According to HISS, a film with its surfaces parallel to the (100) planes of Ta$_4$Mo (roughly 11 Å in thickness, a {210} face of the cubic parent, outermost tantalum substituted with zirconium) has a computed band gap of 0.00 eV. According to DFT-HSE06, the (10-11) surface of RuIr4 (space group R-3m) (9.3 Å film) has a computed band gap of 0.00 eV. At the DFT-HSE06 level, the (100) surface of NaZnAsO4 (space group I-4) (12.8 Å film) shows a computed band gap of 4.40 eV. According to DFT (LDA), the (010) surface of Na2HOBr (space group P21/m) (5.6 Å film) has a computed band gap of 2.74 eV. At the HSE12s level, a free-standing 2D crystal of monoclinic TiMnS$_4$ (space group No. 10) (layer count 1) shows a computed band gap of 0.00 eV. At the DFT-HSE06 level, the (111) facet of cubic CmPd$_3$ (space group No. 221) (4.7 Å thick) (remark: not the ground state) shows a computed band gap of 0.00 eV. According to PBEsol+DMFT, the (11-20) surface of Ru2CoNi (space group P-6m2) (6.5 Å film) has a computed band gap of 0.00 eV. According to HISS, tetragonal HfTaNb (space group No. 107) has a computed band gap of 0.00 eV. At the DFT-HSE06 level, the (001) facet of orthorhombic TaW$_3$Mo$_8$ (space group No. 71) (4.7 Å thick) shows a computed band gap of 0.00 eV. At the DFT-PBEsol level, cubic BaSrTiSnO$_6$ (space group No. 216) shows a computed band gap of 3.13 eV. According to r2SCAN+D3(BJ)-ATM, the (110) surface of V3Mo (space group Cmcm) (4.9 Å film) has a computed band gap of 0.00 eV. At the PBEsol+D3(BJ)+U level, DyAg2In (space group Fm-3m) shows a computed band gap of 0.00 eV. At the PBEsol+DMFT level, hexagonal Mg$_4$ZnNi$_3$O$_8$ (space group No. 187) shows a computed band gap of 3.21 eV. At the vdW-DF-C09 level, LaCoPO (space group P4/nmm) shows a computed band gap of 0.00 eV. When it is measured, the band gap is 0 eV (metallic, no gap). According to HSE12s, a film with its surfaces parallel to the (0001) planes of Pt$_2$Cu (thickness: approx. 13 Å) has a computed band gap of 0.00 eV. According to HSE12s+SOC, monoclinic In$_2$BiSe (space group No. 12) has a computed band gap of 0.00 eV. According to DFT-HSE06, the (110) facet of orthorhombic In$_2$PAs (space group No. 29) (10.3 Å thick) has a computed band gap of 0.66 eV. According to HISS, the (010) facet of monoclinic ScInAl$_2$N$_4$ (space group No. 12) (4.6 Å thick) (remark: doubtful: the run may have ended in a false, metastable or unconverged electronic or spin state) has a computed band gap of 0.00 eV. According to HSE06+D3, a sheet of ZrSSe (space group Pmn21) (3 layers) has a computed band gap of 1.42 eV. Measurements on ZrSSe (P-3m1) find a band gap of 1.46 eV (single crystal, n-type, approximate). According to r2SCAN-L, Sc3Au2AlZn3 (space group Cm) has a computed band gap of 0.00 eV. At the DFT-HSE06 level, the (110) facet of monoclinic LaZnAl (space group No. 12) (3.9 Å thick) shows a computed band gap of 0.00 eV. According to DFT-HSE06, tetragonal LuTaO$_4$ (space group No. 88) has a computed band gap of 6.04 eV. According to DFT-PBEsol, the (010) surface of TiNbMo5 (space group Fmm2) (11.2 Å film) has a computed band gap of 0.00 eV. At the DFT-HSE06 level, a (110) film of IrRhZnSn (about 9 Å thick, with Ru for the outermost Ir) shows a computed band gap of 0.00 eV.